compound & symmetry & case & functional & remark & result & measured \\
\hline
Mn2TeO6 & P4_2/mnm & - & DFT (PBEsol) & - & length of lattice vector a 4.563 Å; c 9.082 Å; mass density 5.857 g/cm3; average nearest-neighbor distance ⟨dNN⟩ 1.926 Å; minimum first-shell coordination distance d_min of Mn 1.905 Å; largest Mn–ligand distance in the first coordination shell 1.948 Å & a = 4.608, c = 9.114 Å (trirutile, powder, X-ray diffraction), density = 5.69 g/cm³ (trirutile, powder, 293 K, pycnometry) \\
VO2 & I41/amd & - & DFT (PBE) & - & density of states within about 0.4 eV of the Fermi energy 0.633 states/eV per atom; electron spin polarization in an energy window around EF 96.24 %; largest atomic spin magnetic moment 1.081 μ_B; relative energy E_rel (reference: C2/m structure) 53.39 meV/atom & - \\
ZrCo6Ge3Si3 & P-6m2 & - & LAK & - & density of states within about 0.4 eV of the Fermi energy 0.504 states/eV per atom & - \\
Sn2TiS6 & C2/m & - & WC & doubtful: the gap is so narrow that the bands may be crossed or inverted & theoretical band-gap energy 0.09 eV & - \\
manganese telluride & P6_3/mmc & at 2 GPa & DFT (PBEsol) & - & length of lattice vector a 3.925 Å; c 6.131 Å; mass density 7.410 g/cm3; average nearest-neighbor distance ⟨dNN⟩ 2.736 Å; minimum first-shell coordination distance d_min of Mn 2.736 Å; largest Mn–ligand distance in the first coordination shell 3.066 Å & MnTe (P63/mmc) at ambient pressure: a = 4.164, c = 6.726 Å (diffraction); MnTe (hexagonal, P63/mmc) at ambient pressure: density = 6 g/cm³ (298 K) \\
GeZnSi2O6 & R3 & - & DFT (PBEsol) & - & electron effective mass m* 0.99 m_0 & - \\
ordered InP0.25As0.75 & Pmm2 & - & PET-OMat-S (machine-learned potential) & without LO-TO splitting & highest phonon wavenumber at q = 0 (without LO–TO splitting) 288 cm-1 & - \\
CeGa2Al2 & I4/mmm & - & DFT (PBE) & - & theoretical band-gap energy 0.00 eV & band gap = 0 eV (a metal, no gap) \\
HfNbO4 & Pmmn & - & DFT (PBE) & - & volume 11.1 Å3/atom & - \\
Bi2SeTe2 & - & sheet & HSEsol & - & theoretical minimum direct band gap 1.681 eV & - \\
InGaSe2 & - & sheet & hybrid DFT (HSE06) & doubtful & conduction band minimum below the vacuum level 3.97 eV & - \\
BeO & P42/mnm & -1% biaxial strain in the (001) plane & DFT (r2SCAN) & without LO-TO splitting & highest phonon wavenumber at q = 0 (without LO–TO splitting) 1002 cm-1 & unstrained BeO (bromellite, P63mc): highest zone-centre phonon = 1097 cm⁻¹ (Raman) \\
K2Zn3N2Te & P6/mmm & - & DFT-LDA & - & volume 23.7 Å3/atom & - \\
Li18Si3Ge5 & P3m1 & - & DFT (PBE) & - & length of lattice vector a 4.446 Å; c 23.61 Å; mass density 2.351 g/cm3; average nearest-neighbor distance ⟨dNN⟩ 2.572 Å & - \\
ordered MoSe1.5Te0.5 & P3m1 & -1% biaxial strain in the (0001) plane & PBE+D3(BJ) & - & frequency of the lowest Γ-point optical mode (negative values denote imaginary frequencies) 30.94 cm-1 & - \\
WCu & R-3m & - & MACE-MPA-0 (machine-learned potential) & - & volume 14.3 Å3/atom & - \\
Ag2Sc2TeSe3 & Fmm2 & on the lattice of Ag2In2TeSe3 & DFT (PBEsol) & - & B0 47 GPa & - \\
YCu2Lu & Fm-3m & - & DFT (r2SCAN) & - & B0 80 GPa & - \\
LaLuAl2O6 & R32 & +2.4% biaxial strain in the (0001) plane & DFT (r2SCAN) & - & electron effective mass m* 1.78 m_0 & - \\
La2NiLiSb4 & P-4m2 & - & PET-OMat-S (machine-learned potential) & - & volume 25.0 Å3/atom & - \\
2H-tungsten diselenide & - & - & GFN1-xTB (tight binding) & without LO-TO splitting & highest phonon wavenumber at q = 0 (without LO–TO splitting) 311 cm-1 & highest zone-centre phonon = 310 cm⁻¹ (resonant Raman scattering) \\
CoNiAl2 & Cmmm & - & DFT (PBEsol) & - & B0 183 GPa & - \\
Pb2ZrSnO6 & P4mm & -3.6% uniaxial strain along [001], other dimensions held & DFT (PBEsol) & - & average nearest-neighbor distance ⟨dNN⟩ 2.123 Å; minimum first-shell coordination distance d_min of Zr 1.961 Å; largest Zr–ligand distance in the first coordination shell 2.076 Å & - \\
Sc2Ni2SnTe & R3m & - & PET-OMat-S (machine-learned potential) & - & frequency of the lowest Γ-point optical mode (negative values denote imaginary frequencies) 104.5 cm-1 & - \\
SnSi2O6 & C222 & - & DFT (PBE) & - & electron effective mass m* 0.64 m_0 & - \\
nickel germanide & Pm-3m & - & DFT-LDA & - & volume 12.2 Å3/atom & NiGe (Pnma): volume = 13.40 Å³/atom (diffraction) \\
CoMn3O7 & R-3 & - & PBE+U & - & volume 11.2 Å3/atom & - \\
YScGa4N6 & Cm & - & DFT (PBEsol) & - & electron effective mass m* 0.47 m_0 & - \\
rock-salt indium antimonide & - & - & DFT (PBEsol) & - & density of states within about 0.2 eV of the Fermi energy 0.619 states/eV per atom; mean carrier speed at the Fermi energy 10.21 10⁵ m/s & - \\
Cr3Si-type Mo3Pt & - & +2% biaxial strain in the (111) plane, other dimensions held & EAM (force field) & - & energy difference ΔE with respect to the unstrained lattice 22.64 meV/atom; average in-plane stress (σxx + σyy)/2 (tensile > 0) 10.95 GPa & - \\
CeRhIn5 & P4/mmm & -2.4% biaxial strain in the (001) plane & DFT (PBEsol) & - & net magnetic moment μ 0.11 μ_B/atom & - \\
Pb4TiRuTa2O12 & I4/mmm & - & MACE-MPA-0 (machine-learned potential) & - & frequency of the lowest Γ-point optical mode (negative values denote imaginary frequencies) -101.8 cm-1 & - \\